{"compound": "trigonal CdZnTe2", "space_group": "P3m1", "method": "bond-order (force field)", "volume [Å³ per atom]": 30.7}
{"compound": "monoclinic Cd4SeTe3", "space_group": "Cm", "method": "HSE06@PBE", "calculated smallest direct gap [eV]": 1.139}
{"compound": "body-centered cubic Sr", "system": "(001) biaxial strain, ε = -0.8%", "method": "PBEsol", "density [g/cm³]": 2.851, "mean distance to the nearest neighbour [Å]": 4.048, "shortest distance from Sr to its first shell of neighbours [Å]": 4.048, "longest distance from Sr to its first shell of neighbours [Å]": 4.048, "strain normal to the (001) plane [%]": 1.364, "experimental value": "unstrained Sr (γ, bcc, Im-3m): density 2.52 g/cm³ (high-temperature phase, actual measurement temperature unclear)"}
{"compound": "Cd2HfSnO6", "space_group": "R3", "method": "mBJ", "hole mass (harmonic mean over directions) [m_e]": 1.820}
{"compound": "hexagonal CsMnI3", "space_group": "P63/mmc", "system": "(0001) biaxial strain, ε = -3.6%", "method": "CHGNet 0.3.0 (machine-learned potential)", "volume [Å³ per atom]": 40.1, "experimental value": "unstrained CsMnI3 (P63/mmc): volume 40.42 Å³/atom (diffraction)"}
{"compound": "wurtzite AlSb", "method": "PW91", "bulk modulus [GPa]": 50, "experimental value": "AlSb (zincblende, F-43m): bulk modulus 58.2 GPa"}
{"compound": "hexagonal InCuSc2O4", "space_group": "P-6m2", "method": "MACE-MPA-0 (machine-learned potential)", "elastic constant C44 [GPa]": 24.26, "Poisson's ratio (Hill average)": 0.323, "longitudinal speed of sound in a polycrystal [km/s]": 6.374, "transverse speed of sound in a polycrystal [km/s]": 3.259, "elastic Debye temperature [K]": 452.9}
{"compound": "Ga7Sb4As3", "space_group": "R3m", "method": "PBE", "formation energy [eV per atom]": -0.21}
{"compound": "AlN", "space_group": "F-43m", "system": "+2% biaxial strain in the (111) plane, other dimensions held", "method": "PBE", "static dielectric constant": 9.1, "experimental value": "AlN (F-43m): static permittivity 8.07 (film, from the ellipsometric dielectric function)"}
{"compound": "spinel Y2CdS4", "space_group": "Fd-3m", "system": "+3% biaxial strain in the (001) plane", "method": "GLLB-SC", "electron effective mass [electron masses]": 0.27}
{"compound": "MoCrSe6", "space_group": "Pm", "system": "at 1.5 GPa", "method": "rVV10", "volume [Å³ per atom]": 26.9}
{"compound": "tetragonal Ba2ZrTiO6", "space_group": "P4/mmm", "method": "PBE", "lattice constant a [Å]": 5.823, "lattice constant c [Å]": 4.154, "density [g/cm³]": 6.009, "mean distance to the nearest neighbour [Å]": 2.203, "shortest distance from Ti to another atom [Å]": 1.995}
{"compound": "monoclinic Cd3SeTe2", "space_group": "Cm", "method": "PBE", "hole mass (harmonic mean over directions) [m_e]": 0.148}
{"compound": "orthorhombic W2MoSi6", "space_group": "C222", "system": "+1.5% (001) biaxial strain, out-of-plane dimension fixed", "method": "PBEsol", "mean distance to the nearest neighbour [Å]": 2.566, "shortest distance from Si to its first shell of neighbours [Å]": 2.560, "longest distance from Si to its first shell of neighbours [Å]": 2.712}
{"compound": "tetragonal Bi2FeAlO6", "space_group": "P4/mmm", "method": "HSEsol", "remark": "doubtful", "largest spin moment on one atom [μB]": 0.855}
{"compound": "orthorhombic MnIr3", "space_group": "Cmcm", "system": "(001) biaxial strain, ε = -1%", "method": "PET-OMat-S (machine-learned potential)", "energy relative to the unstrained cell [meV/atom]": 4.438, "mean in-plane stress, positive in tension [GPa]": -5.405}